DFT results

LiCa2PSe (P4/mmm)
functional: r²SCAN
lattice parameter a: 5.414 angstrom
unit-cell parameter c: 4.469 angstrom
mass density: 2.498 g/cm3
mean nearest-neighbour distance: 2.679 angstrom
minimum first-shell coordination distance d_min of Ca: 2.707 angstrom
maximum first-shell Ca–neighbour separation r_max: 2.707 angstrom

InGaAl2P2Sb2 (P2), +2.4% biaxial strain in the (001) plane
functional: HSE06
lattice parameter a: 6.030 angstrom
lattice parameter b: 6.077 angstrom
unit-cell parameter c: 5.774 angstrom
mass density: 4.269 g/cm3
mean nearest-neighbour distance: 2.519 angstrom
minimum first-shell coordination distance d_min of In: 2.599 angstrom

Cu2InAlS4 (I-4)
functional: HSE06
lattice parameter a: 5.446 angstrom
unit-cell parameter c: 10.83 angstrom
mass density: 4.107 g/cm3
mean nearest-neighbour distance: 2.312 angstrom
average bond length from S to its 4 closest atoms: 2.356 angstrom

NaAl2S3I (Cm)
functional: r²SCAN
lattice parameter a: 12.49 angstrom
lattice parameter b: 3.753 angstrom
unit-cell parameter c: 7.976 angstrom
mass density: 2.680 g/cm3
mean nearest-neighbour distance: 2.361 angstrom
lattice angle β of the conventional cell: 96.09 °

tetragonal WO3 (P4/ncc), -2% biaxial strain in the (001) plane
functional: r²SCAN
lattice parameter a: 5.116 angstrom
unit-cell parameter c: 8.029 angstrom
mass density: 7.327 g/cm3
mean nearest-neighbour distance: 1.810 angstrom
maximum first-shell O–neighbour separation r_max: 1.887 angstrom
(001) out-of-plane strain: 1.036 %
measured: unstrained WO3 (P4/ncc): a = 5.288, c = 7.863 Å (diffraction); unstrained WO3 (monoclinic, P21/c): density 7.2 g/cm³

Pd3In (Pm-3m)
functional: r²SCAN
lattice parameter a: 3.999 angstrom
mass density: 11.27 g/cm3
mean nearest-neighbour distance: 2.828 angstrom
minimum first-shell coordination distance d_min of In: 2.828 angstrom
maximum first-shell In–neighbour separation r_max: 2.828 angstrom

CdPtIn (F-43m)
functional: r²SCAN
lattice parameter a: 6.392 angstrom
mass density: 10.74 g/cm3
mean nearest-neighbour distance: 2.768 angstrom
average bond length from Cd to its 4 closest atoms: 2.768 angstrom

CdZnO2 (P3m1)
functional: r²SCAN
lattice parameter a: 3.386 angstrom
unit-cell parameter c: 16.83 angstrom
mass density: 6.253 g/cm3
mean nearest-neighbour distance: 2.043 angstrom

Sr2Sb2O2S3 (C2/m), +1.2% biaxial strain in the (001) plane
functional: r²SCAN
lattice parameter a: 13.16 angstrom
lattice parameter b: 3.952 angstrom
unit-cell parameter c: 9.488 angstrom
mass density: 4.507 g/cm3
mean nearest-neighbour distance: 2.334 angstrom
minimum first-shell coordination distance d_min of S: 2.718 angstrom

CdHgZn2Se4 (P3m1)
functional: HSE06
lattice parameter a: 4.180 angstrom
unit-cell parameter c: 13.82 angstrom
mass density: 6.032 g/cm3
mean nearest-neighbour distance: 2.538 angstrom
minimum first-shell coordination distance d_min of Cd: 2.618 angstrom
maximum first-shell Cd–neighbour separation r_max: 2.646 angstrom

half-Heusler LiZnP, (111) in-plane biaxial strain of -1%
functional: r²SCAN
lattice parameter a: 5.671 angstrom
mass density: 3.761 g/cm3
mean nearest-neighbour distance: 2.450 angstrom
minimum first-shell coordination distance d_min of Li: 2.451 angstrom
maximum first-shell Li–neighbour separation r_max: 2.470 angstrom
(111) out-of-plane strain: 0.358 %
measured: unstrained LiZnP (F-43m): a = 5.76 Å

BaHfAu2Ga2 (P-6m2)
functional: r²SCAN
lattice parameter a: 4.476 angstrom
unit-cell parameter c: 7.894 angstrom
mass density: 10.30 g/cm3
mean nearest-neighbour distance: 2.807 angstrom

Ag2CdGeSe3Te (Cm), (010) in-plane biaxial strain of +0.8%
functional: r²SCAN
lattice parameter a: 8.643 angstrom
lattice parameter b: 8.349 angstrom
unit-cell parameter c: 7.507 angstrom
mass density: 5.676 g/cm3
mean nearest-neighbour distance: 2.521 angstrom
minimum first-shell coordination distance d_min of Te: 2.608 angstrom

wurtzite BP (P63mc), -1% biaxial strain in the (0001) plane
functional: r²SCAN
lattice parameter a: 3.156 angstrom
unit-cell parameter c: 5.295 angstrom
mass density: 3.039 g/cm3
mean nearest-neighbour distance: 1.942 angstrom
minimum first-shell coordination distance d_min of B: 1.942 angstrom
maximum first-shell B–neighbour separation r_max: 1.976 angstrom
measured: unstrained BP (cubic, F-43m): density 2.97 g/cm³ (theoretical density)

B3N2P (Imm2), (100) in-plane biaxial strain of -1.5%
functional: r²SCAN
lattice parameter a: 2.800 angstrom
lattice parameter b: 8.296 angstrom
unit-cell parameter c: 3.888 angstrom
mass density: 3.362 g/cm3
mean nearest-neighbour distance: 1.623 angstrom
minimum first-shell coordination distance d_min of B: 1.574 angstrom

La3YSc4Sb4 (I4mm)
functional: r²SCAN
lattice parameter a: 6.311 angstrom
unit-cell parameter c: 16.87 angstrom
mass density: 5.795 g/cm3
mean nearest-neighbour distance: 3.128 angstrom
minimum first-shell coordination distance d_min of Sc: 3.053 angstrom
maximum first-shell Sc–neighbour separation r_max: 3.158 angstrom

VW2 (I4/mmm)
functional: r²SCAN
lattice parameter a: 3.106 angstrom
unit-cell parameter c: 9.285 angstrom
mass density: 15.52 g/cm3
mean nearest-neighbour distance: 2.676 angstrom
minimum first-shell coordination distance d_min of V: 2.676 angstrom
maximum first-shell V–neighbour separation r_max: 2.676 angstrom

MgGa2HfO6 (R3), ε_[11-20] = -1.2%, uniaxial
functional: r²SCAN
lattice parameter a: 5.140 angstrom
unit-cell parameter c: 13.81 angstrom
mass density: 6.968 g/cm3
mean nearest-neighbour distance: 1.942 angstrom
minimum first-shell coordination distance d_min of Hf: 2.018 angstrom
maximum first-shell Hf–neighbour separation r_max: 2.162 angstrom

gamma′-Co4N, (111) in-plane biaxial strain of +3%
functional: r²SCAN
lattice parameter a: 3.745 angstrom
mass density: 7.915 g/cm3
mean nearest-neighbour distance: 2.017 angstrom
minimum first-shell coordination distance d_min of Co: 1.872 angstrom
maximum first-shell Co–neighbour separation r_max: 2.698 angstrom
(111) out-of-plane strain: -2.835 %
measured: unstrained Co4N (Pm-3m): a = 3.738 Å

La5C (R-3m)
functional: r2SCAN+D3(BJ)
lattice parameter a: 3.700 angstrom
unit-cell parameter c: 48.40 angstrom
mass density: 6.134 g/cm3
mean nearest-neighbour distance: 3.096 angstrom

Ca2CuO3 (Immm)
functional: r²SCAN
lattice parameter a: 3.248 angstrom
lattice parameter b: 3.784 angstrom
unit-cell parameter c: 12.10 angstrom
mass density: 4.281 g/cm3
mean nearest-neighbour distance: 2.046 angstrom
minimum first-shell coordination distance d_min of Cu: 1.892 angstrom
measured: a = 3.259, b = 3.779, c = 12.239 Å (diffraction, on the paper's own axes), density 4.21 g/cm³ (single crystal, X-ray density)

CaCd2Zn2Te5 (R3m)
functional: HSE06
lattice parameter a: 4.552 angstrom
unit-cell parameter c: 57.36 angstrom
mass density: 5.002 g/cm3
mean nearest-neighbour distance: 2.756 angstrom

Cs2AgCl7 (I4/mmm)
functional: r²SCAN
lattice parameter a: 7.696 angstrom
unit-cell parameter c: 10.54 angstrom
mass density: 3.308 g/cm3
mean nearest-neighbour distance: 2.613 angstrom
minimum first-shell coordination distance d_min of Cl: 2.292 angstrom
maximum first-shell Cl–neighbour separation r_max: 2.328 angstrom

In2C3N6 (C2/m), ε_[100] = +1.5%, uniaxial
functional: HSE06
lattice parameter a: 13.69 angstrom
lattice parameter b: 3.619 angstrom
unit-cell parameter c: 5.203 angstrom
mass density: 4.507 g/cm3
mean nearest-neighbour distance: 1.381 angstrom
minimum first-shell coordination distance d_min of C: 1.180 angstrom

SrIrGe2 (R-3m), (0001) in-plane biaxial strain of +1.5%
functional: PBEsol
lattice parameter a: 4.235 angstrom
unit-cell parameter c: 16.20 angstrom
mass density: 8.418 g/cm3
mean nearest-neighbour distance: 2.700 angstrom
minimum first-shell coordination distance d_min of Sr: 3.125 angstrom
maximum first-shell Sr–neighbour separation r_max: 3.125 angstrom

SrCaHf2N4 (P4mm), (001) in-plane biaxial strain of +0.8%
functional: r²SCAN
lattice parameter a: 4.017 angstrom
unit-cell parameter c: 8.096 angstrom
mass density: 6.873 g/cm3
mean nearest-neighbour distance: 2.131 angstrom
minimum first-shell coordination distance d_min of Hf: 1.985 angstrom
maximum first-shell Hf–neighbour separation r_max: 2.156 angstrom

Ga3P2As (P3m1)
functional: PBEsol
lattice parameter a: 3.896 angstrom
unit-cell parameter c: 9.544 angstrom
mass density: 4.580 g/cm3
mean nearest-neighbour distance: 2.367 angstrom
minimum first-shell coordination distance d_min of As: 2.411 angstrom
maximum first-shell As–neighbour separation r_max: 2.445 angstrom

rock-salt ScN, ε_[111] = +3%, uniaxial
functional: HSE06
lattice parameter a: 4.521 angstrom
mass density: 4.240 g/cm3
mean nearest-neighbour distance: 2.261 angstrom
minimum first-shell coordination distance d_min of N: 2.261 angstrom
maximum first-shell N–neighbour separation r_max: 2.261 angstrom
average strain perpendicular to the loading direction: -0.430 %
measured: unstrained ScN (B1, Fm-3m): density 4.21 g/cm³; unstrained ScN (Fm-3m): a = 4.498 Å (powder X-ray diffraction)

NaAgF6 (R-3m), at a pressure of 1.5 GPa
functional: r²SCAN
lattice parameter a: 7.249 angstrom
unit-cell parameter c: 6.623 angstrom
mass density: 4.046 g/cm3
mean nearest-neighbour distance: 1.980 angstrom
mean distance d_avg of the 12 nearest atoms from the Na site: 2.657 angstrom

Sc6Bi2SbS3 (C2/m), ε_[010] = +1.6%, uniaxial
functional: r²SCAN
lattice parameter a: 6.732 angstrom
lattice parameter b: 11.88 angstrom
unit-cell parameter c: 6.955 angstrom
mass density: 5.724 g/cm3
mean nearest-neighbour distance: 2.720 angstrom
minimum first-shell coordination distance d_min of Sb: 2.909 angstrom

orthorhombic LaYO3 (Pnma), -1.2% biaxial strain in the (001) plane
functional: r²SCAN
lattice parameter a: 6.016 angstrom
lattice parameter b: 8.424 angstrom
unit-cell parameter c: 5.945 angstrom
mass density: 6.080 g/cm3
mean nearest-neighbour distance: 2.269 angstrom
minimum first-shell coordination distance d_min of Y: 2.238 angstrom
measured: LaYO3 (Pnma): a = 6.086, b = 8.511, c = 5.89 Å (powder, diffraction, on the paper's own axes)

Zn5S3SeTe (R3m)
functional: r²SCAN
lattice parameter a: 3.955 angstrom
unit-cell parameter c: 48.47 angstrom
mass density: 4.778 g/cm3
mean nearest-neighbour distance: 2.379 angstrom
minimum first-shell coordination distance d_min of Se: 2.438 angstrom
maximum first-shell Se–neighbour separation r_max: 2.456 angstrom